Computed values

## MnTe2 (space group P-3m1, No. 164)
rVV10 results
magnetic moment: 1.0 μB per atom

## MgMnC2O6 (space group R-3, No. 148), (10-10) biaxial strain, ε = -0.5%
SOGGA11 results
magnetic moment: 0.5 μB per atom

## hexagonal Fe3Sn, -1% [1-100] uniaxial strain
PBEsol+SOC results
magnetic moment: 1.7 μB per atom
experiment: Fe3Sn (P63/mmc): net moment = 1.7 μB/atom (at 2 K, by SQUID magnetometry, on a single crystal)

## Fe5Ni (space group P4/mmm, No. 123)
r²SCAN+rVV10 results
remark: not the ground state
magnetic moment: 2.4 μB per atom